At the HSE06@PBE level, a sheet of SnGeSeTe (-1.6% uniaxial strain along a shortest lattice vector) shows a calculated minimum direct band gap of 1.075 eV. At the PET-OMat-S (machine-learned potential) level, the Mn-Fe-Pd compound MnFePd6 [No. 123] shows a mean atomic volume of 14.9 Å³/atom. At the vdW-DF level, CsLuS2 (cesium lutetium sulfide) [No. 166] shows a formation energy per atom of -2.19 eV atom⁻¹. At the HSE06@PBE level, a sheet of Sb2SeTe2 shows a valence band maximum below the vacuum level of 5.17 eV. According to PBE, corderoite (Hg3S2Cl2) (pressurized to 1 GPa) (remark: without LO-TO splitting) has a highest Γ-point phonon frequency of 302 cm^-1. According to PBE+D3(BJ), NaCl-type zinc sulfide has a mean atomic volume of 16.0 Å³/atom. In the lab, ZnS (16-layer polytype, P63mc) shows a volume of 19.78 Å³/atom (diffraction). According to PBE+U, Ca2CoMoO6 (calcium cobalt molybdenum oxide) [No. 87] has a largest single-site spin moment (m_max) of 2.680 Bohr magnetons. At the PET-OMAD-S (machine-learned potential) level, PdCoSi4 (palladium cobalt silicide) [No. 123] (remark: without LO-TO splitting) shows a highest Γ-point phonon frequency of 382 cm^-1. At the PBEsol level, WNb2Mo3Co7 [R3m] shows a DOS within ~0.4 eV of EF of 1.175 states/eV per atom, a DOS spin polarization near EF of -5.93 % and a largest single-site spin moment (m_max) of 0.978 Bohr magnetons. According to r²SCAN, Co3Ni4Ge4 (cobalt nickel germanide) [No. 156] has a DOS within ~0.4 eV of EF of 0.809 states/eV per atom. At the r²SCAN level, Ge1 Sc2 Se2 Te2 [No. 160] shows a DOS within ~0.2 eV of EF of 0.193 states/eV per atom. At the PET-OMat-S (machine-learned potential) level, ordered SnTe0.75Se0.25 [No. 160] shows a K0 of 30 GPa.